Formula & Symmetry & experimental value & Method & Result \\
\hline
rhombohedral MoS2 & - & volume 17.73 Å³/atom (diffraction) & optB88-vdW & average volume per atom 18 Å^3/atom \\
Cs4Ge3S3 & Fmm2, No. 42 & - & LDA & density of states within about 0.2 eV of the Fermi energy 0.276 states/eV per atom \\